Simulation summary

Task: estimate the DFT (PBEsol) result for In$_3$AuSn (Cm) (biaxially strained by +2.4% in the (001) plane).
Answer: cell volume per atom 24.6 A^3/atom

As measured, MgO (Fm-3m) has a volume of 9.34 Å³/atom (296 K, diffraction).
Q: What does PBE+D3(BJ) give for h-MgO (P63/mmc)?
A: The cell volume per atom is 11.0 A^3/atom.

Task: estimate the DFT (PBEsol) result for ZrNbN$_2$ (P4/mmm).
Answer: cell volume per atom 11.2 A^3/atom

Q: What does DFT (PBE) give for Na$_2$OsO$_4$ (P$\bar{6}$2m) (biaxially strained by -2.4% in the (0001) plane)?
A: The cell volume per atom is 11.9 A^3/atom.

Q: What does PBE+D3(BJ) give for TaW$_3$S$_7$Se (P3m1) (biaxially strained by -3% in the (0001) plane)?
A: The cell volume per atom is 17.1 A^3/atom.

Task: estimate the PET-OMat-S (machine-learned potential) result for Cr$_2$WHfN$_4$ (P3m1).
Answer: cell volume per atom 9.7 A^3/atom

Q: What does PET-OMat-S (machine-learned potential) give for InGa$_3$N$_2$As$_2$ (Amm2)?
A: The cell volume per atom is 18.4 A^3/atom.

Task: estimate the PBE+D3(BJ) result for GeSiSb$_2$Cl$_2$ (Pmm2).
Answer: cell volume per atom 29.3 A^3/atom

Q: What does DFT (PBE) give for InAlO$_3$ (C2/m) (at 4 GPa)?
A: The cell volume per atom is 11.9 A^3/atom.

When ZnTe (F-43m) is measured, the volume is 28.08 Å³/atom (diffraction).
Q: What does PET-OMat-S (machine-learned potential) give for B1 ZnTe?
A: The cell volume per atom is 24.2 A^3/atom.

Task: estimate the rev-vdW-DF2 result for VSnS$_2$Se$_2$ (P3m1).
Answer: cell volume per atom 21.8 A^3/atom

Q: What does DFT (PBE) give for InAlPSb (R3m) (biaxially strained by +2% in the (0001) plane)?
A: The cell volume per atom is 29.0 A^3/atom.

Task: estimate the DFT (PBE) result for Co2WMoO8 (P2).
Answer: cell volume per atom 11.0 A^3/atom

Experimentally, unstrained MoN (P63mc) has a volume of 10.01 Å³/atom (diffraction).
Task: estimate the DFT (PBE) result for NiAs-type MoN (biaxially strained by -2.25% in the (11$\bar{2}$0) plane).
Answer: cell volume per atom 9.8 A^3/atom

Q: What does DFT (PBEsol) give for IrCo$_3$GeSi$_3$ (R3) (ε_[11$\bar{2}$0] = +3%, uniaxial)?
A: The cell volume per atom is 11.8 A^3/atom.

Q: What does DFT (PBEsol) give for FeNiBi$_2$ (Cmmm) (ε_[100] = -2.4%, uniaxial)?
A: The cell volume per atom is 19.4 A^3/atom.

When Sn (I41/amd) at ambient pressure is measured, the volume is 27.05 Å³/atom (diffraction).
Task: estimate the GFN1-xTB (tight binding) result for Sn (Ia$\bar{3}$) (at 2.5 GPa).
Answer: cell volume per atom 28.8 A^3/atom

Task: estimate the DFT-LDA result for MgZrO3 (I4/mcm).
Answer: cell volume per atom 12.1 A^3/atom

Task: estimate the AM05 result for HfZrO4 (I-4m2).
Answer: cell volume per atom 14.1 A^3/atom

In the lab, unstrained TiSi2 (Fddd) shows a volume of 14.14 Å³/atom (diffraction).
Q: What does MACE-MPA-0 (machine-learned potential) give for C54 TiSi2 (Fddd) (-0.75% uniaxial strain along [100])?
A: The cell volume per atom is 13.9 A^3/atom.

Q: What does DFT (PBEsol) give for BaSrRu$_2$O$_6$ (Amm2) (biaxially strained by -2.4% in the (001) plane)?
A: The cell volume per atom is 12.1 A^3/atom.

As measured, MgTiO3 (R-3) has a volume of 10.25 Å³/atom (diffraction).
Task: estimate the DFT (PBEsol) result for geikielite (MgTiO$_3$).
Answer: cell volume per atom 10.2 A^3/atom

Task: estimate the DFT-LDA result for SnS$_2$ (P6$_3$/mmc).
Answer: cell volume per atom 20.6 A^3/atom

Task: estimate the rev-vdW-DF2 result for VMoTe$_4$ (P$\bar{6}$m2).
Answer: cell volume per atom 25.2 A^3/atom

Task: estimate the DFT (PBE) result for Ba$_2$SrTi$_3$O$_9$ (P4mm) (biaxially strained by -1.6% in the (001) plane).
Answer: cell volume per atom 13.0 A^3/atom

Task: estimate the rVV10 result for CdGeSe$_2$ (P4mm).
Answer: cell volume per atom 25.6 A^3/atom

Task: estimate the DFT-LDA result for InBN$_2$ (P$\bar{6}$m2).
Answer: cell volume per atom 14.2 A^3/atom

Experimentally, unstrained Cu2NiSn (Fm-3m) has a volume of 13.26 Å³/atom (diffraction).
Q: What does DFT (PBE) give for Cu2NiSn (Cmcm) (+1% biaxial strain in the (001) plane)?
A: The cell volume per atom is 14.1 A^3/atom.

Q: What does PBE+D3(BJ) give for Ga$_4$TeSe$_2$S (P3m1) (P3m1 ordered phase, 12% dissimilar pairs)?
A: The cell volume per atom is 24.9 A^3/atom.

Experiment gives NbN (Fm-3m) at ambient pressure a volume of 10.57 Å³/atom (diffraction).
Q: What does revTPSS give for NbN (Fm-3m) (at 10 GPa)?
A: The cell volume per atom is 10.6 A^3/atom.

Q: What does PET-OMat-S (machine-learned potential) give for TiSnS$_2$Se$_2$ (Cm) (ε_[100] = -3.6%, uniaxial)?
A: The cell volume per atom is 23.7 A^3/atom.

Q: What does r2SCAN meta-GGA give for HfRe$_2$ (P6$_3$/mmc) (biaxially strained by +1.5% in the (0001) plane)?
A: The cell volume per atom is 17.4 A^3/atom.